{"compound": "Co₄GeMn₂Sb", "space_group": "R3̄m", "system": "-1% biaxial strain in the (0001) plane", "method": "DFT-LDA", "lattice constant a [Å]": 4.008, "lattice constant c [Å]": 20.08, "density [g/cm³]": 9.629, "mean distance to the nearest neighbour [Å]": 2.413, "shortest distance from Ge to its first shell of neighbours [Å]": 2.404, "longest distance from Ge to its first shell of neighbours [Å]": 2.441}
{"compound": "PdSn₄Y₂Zn", "space_group": "P4/mmm", "method": "PET-OMat-S (machine-learned potential)", "elastic constant C44 [GPa]": 28.68}
{"compound": "Cl₃Gd₄NSe₃", "space_group": "P6₃mc", "method": "PBE+U", "energy of formation [eV/atom]": -2.31}
{"compound": "Ni2Al5", "space_group": "I4/mmm", "system": "-1.2% uniaxial strain along [110]", "method": "EAM (force field)", "volume [Å³/atom]": 13.4}
{"compound": "S₂Sn", "system": "sheet, +3% biaxial strain in its plane", "method": "DFT-LDA", "hole mass (harmonic mean over directions) [m_e]": 0.477, "energy relative to the unstrained cell [meV/atom]": 17.95, "mean in-plane stress, positive in tension [N/m]": 2.520}
{"compound": "AlBa₂O₆V", "space_group": "Pmm2", "system": "on the lattice of Ba2FeVO6", "method": "DFT (PBEsol)", "calculated smallest direct gap [eV]": 1.143}
{"compound": "Cd3HgS3Se", "space_group": "Pm", "system": "+1.5% uniaxial strain along [001]", "method": "DFT (PBEsol)", "volume [Å³/atom]": 25.9}
{"compound": "CsO3Cl", "space_group": "R3m", "lab value": "volume = 19.67 Å³/atom (298 K, diffraction)", "method": "r2SCAN meta-GGA", "volume [Å³/atom]": 19.6}
{"compound": "Fe₃Ni₃Se₈", "space_group": "C2/m", "system": "-1.5% biaxial strain in the (001) plane", "method": "MACE-MPA-0 (machine-learned potential)", "volume [Å³/atom]": 16.5}
{"compound": "InN₃ScY", "space_group": "P3m1", "system": "+1.2% shear strain between [11-20] and [0001]", "method": "PET-OMat-S (machine-learned potential)", "remark": "without LO-TO splitting", "top optical phonon [cm-1]": 575}
{"compound": "NiO₆Pr₂Ti", "space_group": "Fm3̄m", "method": "DFT (PBEsol)", "volume [Å³/atom]": 11.3}
{"compound": "MoSSe", "space_group": "P6̄m2", "system": "+1.8% shear strain between [1-100] and [11-20]", "method": "HSE06@PBE", "calculated smallest direct gap [eV]": 1.480}
{"compound": "LiMg₂Pt", "space_group": "Fm3̄m", "system": "-1% biaxial strain in the (001) plane", "method": "DFT (PBE)", "remark": "without LO-TO splitting", "top optical phonon [cm-1]": 393}
{"compound": "Ge₃N₈Si₃", "space_group": "R3", "system": "on the lattice of Hf3Si3N8", "method": "DFT (PBE)", "remark": "doubtful", "static permittivity": 15.9}
{"compound": "hcp Cu", "space_group": "P6₃/mmc", "method": "PBE+D3", "density of states within about 0.2 eV of the Fermi level [states/eV per atom]": 0.323, "mean Fermi velocity [10⁵ m/s]": 9.997, "energy relative to the fcc structure [meV/atom]": 7.23}
{"compound": "PdTi₂Zn", "space_group": "P4/mmm", "system": "-3% biaxial strain in the (001) plane, other dimensions held", "method": "vdW-DF", "density of states within about 0.2 eV of the Fermi level [states/eV per atom]": 1.083, "mean Fermi velocity [10⁵ m/s]": 2.631, "energy relative to the unstrained cell [meV/atom]": 23.44, "mean in-plane stress, positive in tension [GPa]": -8.541}
{"compound": "GeSi5N8", "space_group": "Pm", "system": "+2% uniaxial strain along [010]", "method": "HSE06@PBE", "calculated band gap [eV]": 5.11}
{"compound": "α-PbO2-type O₂Ti", "system": "+1.6% uniaxial strain along [001], other dimensions held", "method": "DFT (PBEsol)", "mean distance to the nearest neighbour [Å]": 1.880, "shortest distance from O to its first shell of neighbours [Å]": 1.880, "longest distance from O to its first shell of neighbours [Å]": 2.087}
{"compound": "RuCoSi2", "space_group": "P21", "system": "+2.4% shear strain between [010] and [100]", "method": "DFT (PBE)", "net moment [μB/atom]": 0.24}
{"compound": "pyrite RuS₂", "space_group": "Pa3̄", "system": "on the lattice of NiS2", "lab value": "unstrained RuS2 (Pa-3): smallest direct gap = 1.85 eV", "method": "r2SCAN meta-GGA", "calculated smallest direct gap [eV]": 0.999}
{"compound": "B₅InN₆", "space_group": "P6̄2m", "method": "PET-OMat-S+D3(BJ) (machine-learned potential)", "shear modulus (Hill average) [GPa]": 82.86, "Young's modulus (Hill average) [GPa]": 209.9, "elastic constant C11 [GPa]": 730.3, "elastic constant C12 [GPa]": 244.6, "elastic constant C13 [GPa]": 3.23, "elastic constant C33 [GPa]": 84.14}
{"compound": "Al₃GaO₆", "space_group": "Cm", "system": "+2.4% shear strain between [100] and [010]", "method": "DFT (PBEsol)", "hole mass (harmonic mean over directions) [m_e]": 4.000, "energy relative to the unstrained cell [meV/atom]": 1.976, "shear stress [GPa]": 2.724}
{"compound": "HfO₆RuSr₂", "space_group": "C2/m", "system": "+1% biaxial strain in the (001) plane", "method": "MACE-MPA-0 (machine-learned potential)", "volume [Å³/atom]": 13.4}
{"compound": "AlB2-type B₂Ti", "space_group": "P6/mmm", "system": "+1.12% shear strain between [0001] and [1-100]", "method": "DFT (PBE)", "remark": "without LO-TO splitting", "top optical phonon [cm-1]": 884}
{"compound": "Mg3Bi", "space_group": "Pm-3m", "method": "DFT (PBE)", "density of states within about 0.2 eV of the Fermi level [states/eV per atom]": 0.388, "mean Fermi velocity [10⁵ m/s]": 10.17, "shear modulus (Hill average) [GPa]": 13.36, "Young's modulus (Hill average) [GPa]": 36.07, "elastic constant C11 [GPa]": 52.42, "elastic constant C12 [GPa]": 33.92}
{"compound": "GaSnZr₆", "space_group": "P6̄m2", "system": "-3% biaxial strain in the (0001) plane", "method": "DFT (PBEsol)", "remark": "doubtful: the average over energy may be far from the value at the Fermi level itself, and can even change the other way", "density of states within about 0.2 eV of the Fermi level [states/eV per atom]": 0.635}
{"compound": "In3GaTe2Se2", "space_group": "P3m1", "method": "PBE+D3(BJ)", "calculated smallest direct gap [eV]": 0.239}
{"compound": "CoFeNi", "space_group": "I4mm", "lab value": "Fe0.333Co0.333Ni0.333 (alloy, Fm-3m): saturation moment per atom = 1.702 μB (5 K, SQUID magnetometry)", "method": "DFT (PBEsol)", "net moment [μB/atom]": 1.63}
{"compound": "γ-BrCu", "space_group": "F4̄3m", "system": "+2% uniaxial strain along [111]", "lab value": "unstrained BrCu (F-43m): volume = 23.03 Å³/atom (diffraction)", "method": "r2SCAN meta-GGA", "volume [Å³/atom]": 23.0}
{"compound": "CHf₃N₃Ti", "space_group": "P4mm", "system": "+2% biaxial strain in the (110) plane", "method": "MACE-MPA-0 (machine-learned potential)", "energy relative to the unstrained cell [meV/atom]": 15.53, "mean in-plane stress, positive in tension [GPa]": 10.39}
{"compound": "Bi₃GaSe₃Te₃", "system": "sheet, on the lattice of Bi3SbSe3Te3", "method": "DFT (PBE)", "mean distance to the nearest neighbour [Å]": 2.845, "height between the outermost atoms [Å]": 7.294, "mean distance from the Ga site to its 6 nearest neighbours [Å]": 3.035}
{"compound": "Ca₄GeN₄", "space_group": "P2₁/c", "lab value": "a = 9.282, b = 6.043, c = 11.161 Å (on the paper's own axes)", "method": "r2SCAN meta-GGA", "lattice constant a [Å]": 9.231, "lattice constant b [Å]": 6.027, "lattice constant c [Å]": 11.11, "density [g/cm³]": 3.466, "mean distance to the nearest neighbour [Å]": 2.114, "β of the conventional cell [°]": 116.3}